Computed values

hybrid DFT (HSE06) gives AgPt2S3 (P-3m1, no. 164) a computed least direct gap of 1.24 eV, a computed band gap with spin-orbit coupling of 0.87 eV and a computed least direct gap with spin-orbit coupling of 1.05 eV.

hybrid DFT (HSE06) predicts that CuCo2O4 (copper cobaltite) (R3m, no. 160) has a computed least direct gap of 2.05 eV. Experimentally, CuCo2O4 (spinel, Fd-3m) has an optical gap of 1.38 eV (powder, direct transition, 32 nm crystallites, diffuse reflectance).

hybrid DFT (HSE06) predicts that delafossite AgCoO2 (R-3m) has a computed least direct gap of 3.53 eV and a computed band gap with spin-orbit coupling of 2.74 eV.

hybrid DFT (HSE06) predicts that KCeIn2Br6 (R3) has a computed least direct gap of 3.97 eV.

hybrid DFT (HSE06) predicts that As2K2Pd (Cmcm, no. 63) has a computed least direct gap of 1.59 eV and a computed band gap with spin-orbit coupling of 1.53 eV.

hybrid DFT (HSE06) predicts that Ag2Cl9PuRb3 (C2/m, no. 12) has a computed least direct gap of 0.61 eV.

hybrid DFT (HSE06) gives CaFe2O4-type BaGd2O4 a computed least direct gap of 4.68 eV.

GW (G0W0 from r²SCAN) predicts that ZnAl2Se4 (zinc aluminum selenide) (I-4, no. 82) has a computed least direct gap of 3.92 eV, a quasiparticle weight at valence top of 0.79, a quasiparticle weight at conduction bottom of 0.81, a computed band gap with spin-orbit coupling of 3.80 eV and a computed least direct gap with spin-orbit coupling of 3.80 eV. Measurements on ZnAl2Se4 (I-4) find a band gap of 3.52 eV (at 13 K, by optical spectroscopy, on a single crystal) and a band gap of 3.52 eV (13 K, optical energy gap).

hybrid DFT (HSE06) predicts that AuGeS3Y (Cmcm, no. 63) has a computed least direct gap of 1.39 eV, a computed band gap with spin-orbit coupling of 1.33 eV and a computed least direct gap with spin-orbit coupling of 1.37 eV.

hybrid DFT (HSE06) gives CaLa2O6Rh (P2_1/c, no. 14) a computed least direct gap of 1.69 eV.

hybrid DFT (HSE06) gives Br4GaLiNa2 (Imma, no. 74) a computed least direct gap of 3.91 eV and a computed band gap with spin-orbit coupling of 3.81 eV.

r²SCAN+rVV10 predicts that Br6InNaTl2 (R-3, no. 148) has a computed least direct gap of 3.01 eV and a computed band gap with spin-orbit coupling of 2.75 eV.

hybrid DFT (HSE06) predicts that B2HfLi2O6 (P-3, no. 147) has a computed least direct gap of 7.00 eV, a computed band gap with spin-orbit coupling of 6.97 eV and a computed least direct gap with spin-orbit coupling of 6.98 eV.

r²SCAN+rVV10 predicts that CeNa3Se6Y2 (C2/m, no. 12) has a computed least direct gap of 0.84 eV.

hybrid DFT (HSE06) predicts that F7GeRb3 (P4/mbm, no. 127) has a computed least direct gap of 7.00 eV and a computed band gap with spin-orbit coupling of 6.99 eV.

hybrid DFT (HSE06) gives CoS3Sb (Pnma, no. 62) a computed least direct gap of 1.67 eV, a computed band gap with spin-orbit coupling of 1.04 eV and a computed least direct gap with spin-orbit coupling of 1.65 eV.

hybrid DFT (HSE06) gives AgCl6RbTc (P-31c, no. 163) a computed least direct gap of 2.63 eV.

hybrid DFT (HSE06) predicts that AgCl4Cu2Na (I-42m, no. 121) has a computed least direct gap of 2.61 eV and a computed band gap with spin-orbit coupling of 2.54 eV.

hybrid DFT (HSE06) gives C11H8BrN3O3 (P2_1, no. 4) a computed least direct gap of 3.20 eV and a computed band gap with spin-orbit coupling of 3.19 eV.

hybrid DFT (HSE06) predicts that SiAs2 (silicon diarsenide) (Pnma, no. 62) has a computed least direct gap of 1.28 eV and a computed band gap with spin-orbit coupling of 1.13 eV.

hybrid DFT (HSE06) gives MnOF (C2/m) a computed least direct gap of 3.36 eV.

hybrid DFT (HSE06) predicts that C4H6CuO6 (P2_1/c, no. 14) has a computed least direct gap of 4.62 eV.

hybrid DFT (HSE06) gives C16H18NPS2 (P-1, no. 2) a computed least direct gap of 3.52 eV and a computed band gap with spin-orbit coupling of 3.50 eV.

hybrid DFT (HSE06) predicts that FHo3O12Se4 (P6_3mc, no. 186) (remark: 4f levels left out) has a computed least direct gap of 5.44 eV.